Zr2Cr3Ir [R-3m] was studied in SevenNet-l3i5 (machine-learned potential), where its volume equals 16 Å³ per atom. Rb2Ge2SbBi [Cm] was studied in r²SCAN, where its volume equals 35 Å³ per atom. Measurements on WP2 (C2/m) find a volume of 14.60 Å³/atom (diffraction). tungsten diphosphide (WP2) [No. 12] was studied in BEEF-vdW, where its volume equals 15 Å³ per atom. BaMg2O3 [No. 71] (at 4 GPa) was studied in WC, where its volume equals 13 Å³ per atom. Within MACE-MPA-0 (machine-learned potential), Sr3Ti2ZrO9 [No. 164] is found to have a volume of 13 Å³ per atom. Within rVV10, ZrTi2Te6 [No. 162] is found to have a volume of 29 Å³ per atom. MgCd4O5 [No. 82] (-1.5% uniaxial strain parallel to [001]) was studied in MACE-MPA-0 (machine-learned potential), where its volume equals 16 Å³ per atom. SnGe5Se5Te [No. 156] (at 0.5 GPa) was studied in LDA+SOC, where its volume equals 23 Å³ per atom. Within r²SCAN, MgZn4Se3Te2 [No. 160] ((0001) plane strained biaxially by -2%) is found to have a volume of 25 Å³ per atom. Within GFN1-xTB (tight binding), B4P3N [No. 44] ((010) plane strained biaxially by +2%) is found to have a volume of 15 Å³ per atom. CoPdNi4 [No. 65] ((001) plane strained biaxially by +0.75%) was studied in PBEsol, where its volume equals 11 Å³ per atom. Experiment gives YAlO3 (P63/mmc) a volume of 12.34 Å³/atom (diffraction). yttrium monoaluminate (YAlO3) [No. 167] was studied in PBEsol, where its volume equals 10 Å³ per atom. Experimentally, unstrained V3Sn (Pm-3n) has a volume of 15.44 Å³/atom (diffraction). Within r2SCAN+rVV10, A15 V3Sn [No. 223] (-1% uniaxial strain parallel to [110]) is found to have a volume of 15 Å³ per atom. Within r2SCAN+rVV10, Ca4I5Cl3 [Cm] is found to have a volume of 36 Å³ per atom. Within r²SCAN, SnGe2SiTe8 [P-4] is found to have a volume of 37 Å³ per atom. Within BEEF-vdW, KAgPbF6 [No. 149] is found to have a volume of 20 Å³ per atom. Within r²SCAN, Cs4Ca2Te3S [Cm] is found to have a volume of 47 Å³ per atom. Within MACE-MPA-0 (machine-learned potential), GaAl3N2P2 [No. 6] (+1.5% uniaxial strain parallel to [001]) is found to have a volume of 15 Å³ per atom. Zr8AgAuIn2 [No. 12] ((001) plane strained biaxially by +2%) was studied in PET-MAD-S 1.6 (machine-learned potential) (remark: doubtful: it relaxed to a cell whose proportions differ from the given one's by over 8%), where its volume equals 22 Å³ per atom. Within r²SCAN, Hg3Zn2Se2Te3 [No. 160] is found to have a volume of 30 Å³ per atom. Within Hartree-Fock, YCuOTe [No. 129] (at 5 GPa) is found to have a volume of 20 Å³ per atom. Within BEEF-vdW, Y2ScInN4 [P4/mmm] is found to have a volume of 14 Å³ per atom. Within r2SCAN+rVV10, Na2MnSnS4 [No. 82] ((001) plane strained biaxially by +2%) (remark: doubtful: it relaxed to a cell whose proportions differ from the given one's by over 8%) is found to have a volume of 24 Å³ per atom. Cd2Hg3S3Se2 [No. 44] ((001) plane strained biaxially by +1.2%) was studied in PBEsol, where its volume equals 27 Å³ per atom. Ti2PdPtZn2In2 [No. 115] was studied in PET-OMat-S (machine-learned potential), where its volume equals 17 Å³ per atom. Mg2CdZnO4 [P-4m2] (+2% biaxial strain in the (001) plane) was studied in LDA, where its volume equals 13 Å³ per atom. Within PET-MAD-S 1.6+D3(BJ) (machine-learned potential), Al4N3P [Pm] is found to have a volume of 12 Å³ per atom. Within r²SCAN, TaMnIrAl [No. 216] (-0.75% uniaxial strain parallel to [111]) is found to have a volume of 14 Å³ per atom. Within MACE-MPA-0 (machine-learned potential), Zn2SSe [No. 122] ((110) plane strained biaxially by +0.5%) is found to have a volume of 22 Å³ per atom. Within MACE-MPA-0 (machine-learned potential), Zr2FeRh [P4/mmm] is found to have a volume of 17 Å³ per atom. Within PBEsol, CdZn3S4 [No. 160] (at 0.5 GPa) is found to have a volume of 20 Å³ per atom. Within OFR2, ScNbS4 [P2/c] is found to have a volume of 20 Å³ per atom.